First-principles data

DFT (LDA) predicts that RbCdYBr5Cl [P1] (remark: doubtful: it includes the strain energy of another functional's geometry) has an energy of formation of -1.81 eV per atom.
TPSS predicts that ZrSnPt6 [Fm-3m] has a density of states within about 0.4 eV of the Fermi level of 0.281 states/eV per atom.
LMBJ gives ordered Sc0.25In0.25Al0.5N [P-4m2] a calculated band gap of 2.94 eV.
DFT (PBEsol) gives Na2Au2SnPbO4 [C2] a mean distance from the Na site to its 2 nearest neighbours of 2.407 Å.
r2SCAN+SOC gives NbPdCu4 [F-43m] a density of states within about 0.2 eV of the Fermi level of 0.622 states/eV per atom.
SevenNet-0 (machine-learned potential) predicts that TiIrRhSn [I-4m2] has a lowest optical phonon at the zone centre (negative if imaginary) of 55.66 cm⁻¹.
DFT (r2SCAN) gives BaMgSe2 [R3m] a density of 4.824 g/cm³, a mean distance to the nearest neighbour of 2.923 Å, a lattice constant a of 4.181 Å, a lattice constant c of 21.80 Å and a mean distance from the Ba site to its 6 nearest neighbours of 3.236 Å.
MACE-MPA-0 (machine-learned potential) gives BaNbP2O8 [C2/m] (+2.25% [100] uniaxial strain, lateral dimensions fixed) (remark: without LO-TO splitting) a top optical phonon of 1101 cm⁻¹.
In experiments on unstrained InAs (F-43m), the volume is 27.79 Å³/atom (diffraction). optB88-vdW predicts that rock-salt indium arsenide ([110] axis strained uniaxially by -1.5%) has a volume of 24.3 Å³ per atom.
PET-OMat-S (machine-learned potential) gives silicon diselenide [I-42d] (+2.4% (001) biaxial strain) a mean lattice thermal conductivity at 300 K of 6.258 W/(m K), a lattice thermal conductivity across the c axis at 300 K of 6.380 W/(m K), a lattice thermal conductivity along the c axis at 300 K of 6.012 W/(m K) and a mean lattice thermal conductivity at 300 K with a single isotope of each element of 6.515 W/(m K).
MACE-MPA-0+D3(BJ) (machine-learned potential) predicts that ordered Cd0.2Zn0.8S0.4Te0.6 [R3m] (+0.8% (10-10) biaxial strain) has a lowest optical phonon at the zone centre (negative if imaginary) of 25.61 cm⁻¹.
DFT (r2SCAN) gives SiN2 [Pa-3] a shear modulus (Hill average) of 369.4 GPa, a Young's modulus (Hill average) of 820.4 GPa, an elastic constant C11 of 774.1 GPa, an elastic constant C12 of 139.7 GPa and an elastic constant C44 of 408.9 GPa.
hybrid DFT (HSE06) predicts that Ti5C2N3 [P-6m2] has a calculated band gap of 0.00 eV.
r2SCAN+D3(BJ) gives LiZrIrSn [F-43m] a static permittivity of 26.3.
DFT (PBEsol) predicts that NaLuSb2O6 [R3] (remark: doubtful: two programs disagree under PBEsol) has a static permittivity of 23.1.
DFT (PBEsol) predicts that ordered Si0.5Ge0.375Sn0.125 [Cm] (-3% (001) biaxial strain) has a lattice constant a of 13.88 Å, a lattice constant b of 3.884 Å, a lattice constant c of 6.654 Å, a density of 4.173 g/cm³, a mean distance to the nearest neighbour of 2.377 Å and a shortest distance from Ge to its first shell of neighbours of 2.337 Å.
DFT (PBEsol) predicts that ordered InP0.4Sb0.6 [I-4m2] has an energy of formation of -0.08 eV per atom.
In experiments on SiS2 (I-42d), the volume is 21.34 Å³/atom (diffraction). PET-OMAD-S (machine-learned potential) gives tetragonal silicon disulfide a volume of 21.8 Å³ per atom.
AM05 gives CsAgSiF6 [P312] a volume of 19.6 Å³ per atom.
DFT (r2SCAN) predicts that ordered Sn0.25Si0.75 [P-4m2] ([100] axis strained uniaxially by +1.5%) has a volume of 23.6 Å³ per atom.
PBEsol+DMFT predicts that Cr2InB2 [Cmmm] has a largest lasting moment of a d shell in the paramagnet of 0.395 μB, a largest instantaneous moment of a d shell of 1.962 μB and a mass enhancement of the quasiparticles of 1.407.
Experimentally, unstrained Nb5Ni (Fd-3m) has a volume of 16.44 Å³/atom (diffraction). MACE-MPA-0 (machine-learned potential) predicts that Nb5Ni [Cmmm] (+2% (001) biaxial strain) has a volume of 17.3 Å³ per atom.
PET-OMat-S (machine-learned potential) gives ScHfN [P-6m2] an energy of formation of -1.26 eV per atom.
PET-OMAD-S+D3(BJ) (machine-learned potential) predicts that LaCl2I [R-3m] has an energy of formation of -1.88 eV per atom.
HSE06+BSE gives M'-lutetium tantalate (remark: doubtful) a binding energy of the lowest direct exciton of 1.081 eV, an energy of the lowest bright exciton of 5.203 eV and a refractive index at 589 nm with excitons of 2.196.
hybrid DFT (HSE06) predicts that Ba3CaO4 [Cmmm] has a calculated band gap of 3.19 eV.
DFT (r2SCAN) predicts that ordered In0.2Al0.8N [Imm2] has a mean electron mass of 0.31 electron masses.
DFT (PBEsol) gives Mg2HfRh4In [P4/mmm] a lowest optical phonon at the zone centre (negative if imaginary) of 104.6 cm⁻¹, a resistivity from phonons at 300 K (in the basal plane) of 6.339 μΩ cm, a resistivity from phonons at 300 K (along c) of 5.347 μΩ cm, an electron-phonon coupling constant λ of 0.077 and an electrons' mean free path at 300 K of 43.37 nm.
BEEF-vdW gives Ba2CoSi [R3m] a density of states within about 0.2 eV of the Fermi level of 1.252 states/eV per atom and a mean Fermi velocity of 1.949 10⁵ m/s.
Measurements on Mg0.4Cd0.6Te (alloy, F-43m) find a band gap of 2.35 eV (film, 5 K). hybrid DFT (HSE06) gives ordered Mg0.4Cd0.6Te [I-4m2] ([100] axis strained uniaxially by +1.6%) a calculated band gap of 2.08 eV.
rVV10 gives WPtS3Se [Cm] a density of states within about 0.2 eV of the Fermi level of 0.571 states/eV per atom, a shear modulus (Hill average) of 18.98 GPa, a Young's modulus (Hill average) of 49.74 GPa and a Poisson's ratio (Hill average) of 0.310.
DFT (PBEsol) predicts that Cs2HfBr5I [I4mm] ([110] axis strained uniaxially by +1%) has an energy relative to the unstrained cell of 0.135 meV/atom and a uniaxial stress, positive in tension of 0.119 GPa.